- Zn₄S₃Te (space group P3m1): PBEsol+D3 Debye characteristic temperature from elastic data 281.9 K
- SnGe (space group Pmna), (001) plane strained biaxially by +0.5%: WC electronic DOS in a window of about ±0.2 eV centered on the Fermi energy 0.097 states/eV per atom, strain energy Es 0.400 meV per atom, average in-plane normal stress (+ tensile, − compressive) 0.407 GPa
- cuprite cuprous oxide, uniaxial [110] strain of +1.5%: HSE06 calculated Eg^dir 2.049 eV; vs measured: unstrained Cu2O (Pn-3m): band gap 2.0 eV (0 K)
- β-brass (ZnCu) (space group Pm-3m): r2SCAN formation energy from the elements -0.10 eV/atom; vs measured: formation enthalpy -23.9 kJ/mol
- MgInAlO4 (space group R3m), +2% uniaxial strain along [1-100]: HSE06+D4 calculated Eg^dir 4.208 eV
- rock-salt HfN (space group Fm-3m): LDA bulk modulus B0 307 GPa; vs measured: bulk modulus 260 GPa
- As₂Te₃ (arsenic telluride), 2D form: PBE effective mass of electrons 1.21 m₀
- Fe₄Ba₂P₃Br₃ (space group Amm2), uniaxial [100] strain of -1.5%: PBEsol net magnetic moment μ 0.83 μB/atom
- La₂MgO₄ (space group I4/mmm), uniaxial [110] strain of +0.8%: PBE+rVV10L (remark: doubtful) mh* (harmonic average over directions) 1.786 m₀
- zinc-blende SiGe (space group F-43m), -0.75% biaxial strain in the (001) plane: GFN1-xTB (tight binding) atomic volume 23.0 Å3/atom
- Nb₃HfSi₄ (space group Pmm2): r2SCAN electronic DOS in a window of about ±0.2 eV centered on the Fermi energy 0.437 states/eV per atom
- wurtzite AlN (space group P63mc), -0.8% biaxial strain in the (10-10) plane: PBE lattice constant c 4.984 Å, volumetric mass density 3.225 g/cm^3, average nearest-neighbor distance ⟨dNN⟩ 1.897 Å, shortest N–neighbor distance in the first coordination shell 1.897 Å, maximum distance from N to its first-shell neighbors 1.907 Å, εzz (z normal to the (10-10) plane) 0.489 %; vs measured: AlN (hexagonal, P63mc): a = 3.111, c = 4.974 Å (ceramic, after sintering at 4.95 GPa and 1700 C, X-ray diffraction); unstrained AlN (P63mc): density 3.3 g/cm³ (ceramic, AlN > 97%)
- AlNbTiC (space group P6₃mc): optB88-vdW atomic volume 14.3 Å3/atom
- Sn₃HfO₈ (space group Pmmm): PBEsol wavenumber of the lowest-lying optical phonon at the Brillouin zone centre (negative if imaginary) 67.41 cm^-1, mean electronic dielectric constant ε∞ 4.545, n_avg (long-wavelength limit, mean over directions) 2.132
- SnPb (space group Fm-3m), on the lattice of SnSb: PET-OMAD-S (machine-learned potential) shear modulus (VRH average) 18.28 GPa, VRH-averaged elastic modulus E 50.12 GPa, elastic modulus C11 150.5 GPa, elastic modulus C12 21.69 GPa, elastic modulus C44 4.94 GPa, Poisson's ratio (Hill) 0.371
- HfRu2IrO8 (space group Pmmm), +4.5% biaxial strain in the (100) plane, other dimensions held: MACE-MPA-0 (machine-learned potential) strain energy Es 56.17 meV per atom, average in-plane normal stress (+ tensile, − compressive) 15.31 GPa